## Bi2ITe [R-3m, no. 166]
DFT-LDA results
calculated ε(lowest unoccupied) − ε(highest occupied): 0.000 eV

## GeIn2O7Si [Cm, no. 8]
DFT (PBE) results
conduction-band effective mass: 0.30 mₑ

## ordered W0.5Mo0.5C [Pmm2, no. 25], boron at the carbon position (B_C) (next to 2 Mo and 4 W), 1 in every 16 substituted
DFT (PBEsol) results
unit-cell parameter a: 2.825 Å
lattice constant b: 2.903 Å
c: 5.027 Å
⟨d_NN⟩ (dopant site, 6-fold coordination): 2.210 Å
lattice volume change on a per-atom basis: 0.571 %

## (11-20) ordered CdSe0.5Te0.5 surface [P3m1, no. 156], 9.1-Å-thick slab
DFT (PBE) results
surface energy: 0.17 J m-2

## Ag6InSn [P4/mmm, no. 123], neutral vacant silver site (Va_Ag) (next to 8 Ag and 4 In), calculated in a cell of 32 atoms
DFT (PBE) results
remark: doubtful
electronic density of states near the Fermi level (within about 0.4 eV): 0.320 states/eV per atom

## AlIn2N7Sc4 [R3m, no. 160], neutral indium antisite on the scandium site (In_Sc) (site 2 of 4), 42-atom supercell, referenced to the pure elements
DFT (PBE) results
formation energy: 4.60 eV

## ordered Mg0.25Cd0.75O [Pm, no. 6]
r2SCAN meta-GGA results
mean nearest-neighbour (NN) distance of cadmium for a coordination number of 4: 2.200 Å

## Nb2O10TaV [Pm, no. 6]
optB86b-vdW+U results
remark: doubtful: it includes the strain energy of another functional's geometry
mixing energy relative to TaNbO5 and VNbO5 in the Pmc21 structure: 3.308 meV/atom

## HfN4NbTi2 [P-1, no. 2], neutral titanium antisite on the niobium site (Ti_Nb), 32-atom supercell, referenced to the pure elements
r2SCAN meta-GGA results
formation energy: -1.46 eV

## AsLi4P3Zn4 [P-43m, no. 215]
PET-OMat-S (machine-learned potential) results
Hill shear modulus: 54.38 GPa
Young's modulus (Voigt–Reuss–Hill average): 123.7 GPa
highest Gamma-point phonon wavenumber of the calculated cell: 394.5 cm⁻¹
mixing energy relative to LiZnP and LiZnAs in the F-43m structure: 3.987 meV/atom
Voigt-Reuss-Hill Poisson ratio ν_VRH: 0.137
aggregate compressional wave velocity V_P: 5.770 km/s

## CN2Ti2V [P-3m1, no. 164]
DFT (PBE) results
remark: doubtful
electronic density of states near the Fermi level (within about 0.2 eV): 0.471 states/eV per atom

## Ir3O8W [Cmmm, no. 65], phosphorus at the oxygen position (P_O) (site 1 of 3), 1 in every 16 substituted
DFT (PBE) results
substitution energy: 1.57 eV

## (010) As2Ga3P surface [Imm2, no. 44], 5.9-Å-thick slab
DFT-LDA results
ionization potential: 5.20 eV

## BiMoN3, C substituting for N (1-fold site) in a sheet, 16.7% C
DFT (PBE) results
remark: doubtful
WF: 7.64 eV

## Co3GePtSi3 [R3, no. 146]
DFT (PBE) results
remark: doubtful: the average over energy may be far from the value at the Fermi level itself, and can even change the other way
electronic density of states near the Fermi level (within about 0.4 eV): 0.398 states/eV per atom

## hP12-B2W, phosphorus at the boron position (P_B) (site 2 of 3), 1 in every 32 substituted
PET-MAD-S 1.6 (machine-learned potential) results
substitution energy: 4.28 eV

## (11-20) ordered In0.4Al0.6Sb surface [R3m, no. 160], 6.7-Å-thick slab
DFT-LDA results
remark: doubtful: it includes the strain energy of another functional's geometry
surface energy: 0.64 J m-2

## As4CdGe2Mg [I-4, no. 82], neutral germanium antisite on the magnesium site (Ge_Mg), 32-atom supercell, referenced to the pure elements
PET-OMAD-S+D3(BJ) (machine-learned potential) results
formation energy: 1.55 eV

## (100) Pb5S2Se2Te surface [I4mm, no. 107], 8.6-Å-thick slab
PET-OMAD-S (machine-learned potential) results
surface energy: 0.28 J m-2

## MoS8Ta2W [Pmm2, no. 25], neutral vacant tantalum site (Va_Ta) (site 2 of 2), calculated in a cell of 24 atoms
r²SCAN+D3(BJ) results
average outward relaxation of the first-neighbor shell around the defect: 0.051 Å
maximum host-atom displacement: 0.087 Å

## (10-10) HfOs2 Laves phase surface, 13.5-Å-thick slab
r2SCAN meta-GGA results
WF: 4.13 eV

## ordered ZnS0.5Se0.5 [P3m1, no. 156], arsenic at the sulfur position (As_S), biaxial ε_∥ = +1% on (0001), doping level 1/9
r2SCAN meta-GGA results
remark: doubtful
total spin moment m_s of the cell: 0.250 μ_B
maximum site-projected spin moment: 0.048 μ_B

## (101) ThCr2Si2-type Co2P2Sr surface, 7.1-Å-thick slab
DFT (PBEsol) results
electronic density of states near the Fermi level (within about 0.2 eV): 0.535 states/eV per atom

## Al2GaN3 [P3m1, no. 156]
B3LYP results
calculated largest eigenvalue gap in the neighborhood of the Fermi level: 4.780 eV
calculated ε(lowest unoccupied) − ε(highest occupied): 4.780 eV
lab value: Al2GaN3 (alloy, P63mc): band gap 4.87 eV (film, optical transmittance and reflectance)